Calculated properties

Na3SbO4 (P-43n) by r2SCAN+rVV10 -> computed minimum direct energy gap 2.947 eV
alpha-PbF2 (Pnma) by PET-OMAD-S (machine-learned potential) -> average volume per atom 15.8 Å³/atom [experimental value: volume = 15.91 Å³/atom (diffraction)]
Pb2BeS2Se (No. 156) by r2SCAN (remark: doubtful: the gap is so narrow that the bands may be crossed or inverted) -> computed minimum direct energy gap 1.413 eV
AuAg4 (No. 166) by PBEsol -> average volume per atom 16.7 Å³/atom
CsSnBr2I (Amm2), +2% uniaxial strain along [001] by PBEsol -> E(ε) − E(0) 1.079 meV atom⁻¹, longitudinal stress in uniaxial tension (+) or compression (−) 0.430 GPa
SrCu2O2 (No. 141), -1% biaxial strain in the (110) plane by r2SCAN -> E(ε) − E(0) 1.514 meV atom⁻¹, mean in-plane stress σ_∥ (positive = tensile) -1.450 GPa
B2AlN3 (No. 119) by PBE -> computed VBM–CBM gap 3.21 eV
SnSi9 (No. 119) by PBE -> modulus of rigidity (Hill average) 55.24 GPa, Hill-averaged Young's modulus 135.0 GPa, c11 162.2 GPa, c12 28.05 GPa, c13 52.23 GPa
CsCl-type RbBr, +2.25% uniaxial strain along [110], other dimensions held by PBEsol -> computed VBM–CBM gap 3.93 eV [experimental value: unstrained RbBr (rocksalt, Fm-3m): band gap = 7.4 eV]
CrMn3Ge4 (R3), -3.6% uniaxial strain along [0001], other dimensions held by PBE -> electronic density of states near the Fermi level (within about 0.2 eV) 0.719 states/eV per atom, spin polarisation in the vicinity of the Fermi level 12.22 %, highest spin moment of any atom 1.871 Bohr magnetons, E(ε) − E(0) 11.23 meV atom⁻¹, longitudinal stress in uniaxial tension (+) or compression (−) -7.749 GPa
Hg2Ta2O7 (No. 227) by PW91+U -> computed minimum direct energy gap 0.979 eV
AlB2N2Sb (No. 8) by SCAN (remark: doubtful: the gap is so narrow that the bands may be crossed or inverted) -> computed minimum direct energy gap 0.198 eV